Crystal; Space group; Case; Method; Remark; Result; experimental value
Pt2Ni2GeSi3; Pm; -1.6% biaxial strain in the (010) plane; PBEsol; -; "longest Ni–neighbour distance in the first coordination sphere 2.858 Å; strain perpendicular to the (010) plane 1.920 %"; -
WMoN2; P-6m2; P-6m2 order with 12% unlike pairs; PET-OMAD-S (machine-learned potential); -; cell volume per atom 10 Å^3/atom; -
Al3As2Sb; P3m1; -; PBEsol; -; electron effective mass m* 0.19 m_0; -
Y2HfTiO7; Cm; -3% biaxial strain in (010), no Poisson relaxation; GW (G0W0 from PBE); -; calculated smallest direct gap 6.354 eV; -
Ir3Co; Cmmm; -; PET-OMat-S (machine-learned potential); -; cell volume per atom 14 Å^3/atom; -
TeI2; P42/mnm; at 0.5 GPa; SevenNet-0+D3(BJ) (machine-learned potential); doubtful: it relaxed to a cell whose proportions differ from the given one's by over 8%; cell volume per atom 39 Å^3/atom; -
Co8Ge3Si; Pmm2; -; MACE-MPA-0 (machine-learned potential); -; formation enthalpy -0.2 eV atom⁻¹; -
SiGe; P21; -; HSEsol; -; calculated band gap Eg 1.3 eV; Si0.5Ge0.5 (alloy, amorphous): optical gap 1.43 eV (film, hydrogenated a-Si,Ge:H, about 50 at.% Ge, magnetron sputtered, Tauc plot)
ZrSi3C2Ge2; P3m1; under an applied pressure of 15 GPa; LDA; -; calculated band gap Eg 0.0 eV; -
RbAlO2; Fd-3m; -; PBEsol; doubtful; hole eff. mass (directional harmonic avg.) 1.701 m_0; -
ReVS4; P-3m1; -; LDA; -; magnetization M 0.0 μB per atom; -
GeSi5C6; P3m1; under an applied pressure of 6 GPa; PBE; -; relative volume variation -2.723 %; -
HfNbN2; C2/m; +2.4% [100] uniaxial strain; PBEsol; -; D(E) averaged from about 0.2 eV below to about 0.2 eV above EF 0.341 states/eV per atom; -
PtNi2Al3; Fmm2; -; r2SCAN; -; longest Al–neighbour distance in the first coordination sphere 2.469 Å; -
VCuI2F; C2/m; -; MACE-MPA-0 (machine-learned potential); -; cell volume per atom 26 Å^3/atom; -
body-centered cubic Ag; -; -; PBE; -; cell volume per atom 18 Å^3/atom; Ag (Fm-3m): volume 17.06 Å³/atom (diffraction)
HfGeO4; Cmmm; (001)-plane biaxial strain: -1.5%; LDA; -; "E_strain 7.041 meV atom⁻¹; average in-plane normal stress (+ tensile, − compressive) -6.790 GPa"; -
Sr2NiMoO6; Fm-3m; -; HSEsol; -; calculated band gap Eg 2.9 eV; Sr2NiMoO6 (I4/m): band gap 2.1 eV (nanostructure, optical absorption)
MoVN2; Pmm2; -; PBEsol; -; "D(E) averaged from about 0.2 eV below to about 0.2 eV above EF 0.460 states/eV per atom; average vF 3.880 10⁵ m/s"; -
MgMn6Sn6; P6/mmm; -; PET-OMat-S (machine-learned potential); -; formation enthalpy 0.0 eV atom⁻¹; -
β-Ge3N4; P63/m; started as P63; HSEsol; -; calculated band gap Eg 3.7 eV; -
cubic SnTiO3; Pm-3m; -; PBE; -; "density 5.794 g cm⁻³; nearest-neighbor distance averaged over all atoms 2.137 Å; lattice parameter a 3.947 Å; ⟨dNN⟩ (Sn site, 12-fold coordination) 2.791 Å"; -
Li2WO4; Fd-3m; +2.4% biaxial strain in (001), no Poisson relaxation; PBEsol; -; "lowest optical phonon frequency at Γ (imaginary shown as negative) 87.75 cm⁻¹; mean clamped-ion dielectric constant 3.331"; -
Mg3Zn5O8; P3m1; (11-20)-plane biaxial strain: -1%; PBE+D3(BJ); -; hole eff. mass (directional harmonic avg.) 0.871 m_0; -